Computed values

Compound & Symmetry & Theory & Average volume per atom [Å³ per atom] & lab value \\
\hline
FeLi$_4$O$_{12}$Te$_2$W & P1 & r2SCAN+U & 10.1 & - \\
BaCa$_6$Mg$_6$ & Immm & DFT (r2SCAN) & 34.4 & - \\
antifluorite magnesium stannide & Fm$\bar{3}$m & DFT (r2SCAN) & 25.8 & volume = 25.80 Å³/atom (diffraction) \\
Cu2FeF6 & P21/c & r2SCAN+U & 12.2 & - \\
Cu$_2$HfSSeTe & C2/m & DFT (r2SCAN) & 22.5 & - \\
Nb$_3$PdRh$_4$ & Pmma & DFT (r2SCAN) & 15.2 & - \\
Fe4Co & I4/mmm & DFT (r2SCAN) & 11.5 & - \\
Ca$_3$Cr$_2$O$_{18}$Se$_6$ & R$\bar{3}$c & r2SCAN+U & 14.0 & - \\